DFT results

formula	space group	case	measured	functional	remark	result
Mn2NiZnC	P4/mmm, No. 123	parallel magnetic moments	-	PBEsol	-	a 3.782 Å; unit cell dimension c 3.760 Å; ρ_calc 7.596 g/cm³; mean distance to the closest neighbouring atom 2.042 Å
carbon disulphide (CS2)	P63/mmc, No. 194	-	-	rev-vdW-DF2	-	density of states within about 0.2 eV of the Fermi energy 0.609 states/eV per atom; ΔE relative to Pa-3 1344 meV atom⁻¹
Co2Ag2Ir3	Cm, No. 8	-	-	HSE06	doubtful: it relaxed to a cell whose proportions differ from the given one's by over 8%	theoretical energy gap 0.0 eV
Fe5In2Si	Fmmm, No. 69	using the Fe5Al2Si cell parameters	-	HSE06	-	density of states within about 0.4 eV of the Fermi energy 0.352 states/eV per atom; spin polarization near EF -21.50 %; largest local spin magnetic moment μ_spin 2.902 μ_B
Al2SiO5	Cmcm, No. 63	-	Al2SiO5 (Pnma): band gap = 9.1 eV (single crystal, XPS valence edge plus core-level electron energy loss onset)	SCAN+rVV10	-	theoretical energy gap 6.5 eV
LiInC	P63/mmc, No. 194	-	-	HSE06@PBE	-	theoretical Eg^dir 0.901 eV
hexagonal Gd2O2S	P-3m1	-	-	PBEsol	-	magnetization M 2.8 μ_B/atom
Tl3CdBi	P21/m, No. 11	-	-	PBEsol	-	GH 8.55 GPa; polycrystalline Young's modulus (Hill) 23.88 GPa; Poisson's ratio (Voigt–Reuss–Hill average) 0.396; speed of sound (longitudinal, polycrystalline) 2.116 km s⁻¹; transverse elastic wave velocity in the polycrystal 0.877 km s⁻¹; θD^el 97.38 K
YTi2S4I	P4/mmm, No. 123	biaxially strained by -1% in the (001) plane	-	PET-OMAD-S (machine-learned potential)	-	volume per atom 24 Å^3/atom
molybdenum(IV) sulfide (MoS2)	R-3m, No. 166	-	-	optB88-vdW	-	density of states within about 0.2 eV of the Fermi energy 0.430 states/eV per atom; avg. Fermi velocity vF 3.705 10⁵ m/s
C2N2O6S2	C2/c, No. 15	-	-	r²SCAN+D3(BJ)	doubtful	b-axis length 7.857 Å; unit cell dimension c 11.62 Å
LiLaTi2O6	R3	-	-	PBEsol	-	E_form -3.1 eV atom⁻¹
Ga7N2P5	I-4m2, No. 119	under uniaxial strain of +2.25% in the [001] direction, other dimensions fixed	-	SCAN+rVV10	-	theoretical Eg^dir 0.529 eV
Ta5Mo	Cmmm, No. 65	-	-	PBEsol	-	volume per atom 17 Å^3/atom
Bi2Te3-type In2Te3	R-3m	at 0.5 GPa	-	r²SCAN+D3(BJ)	-	density of states within about 0.2 eV of the Fermi energy 0.220 states/eV per atom
Hf3Zr3PdSb2	P-62m, No. 189	-	-	PET-OMat-S (machine-learned potential)	-	volume per atom 22 Å^3/atom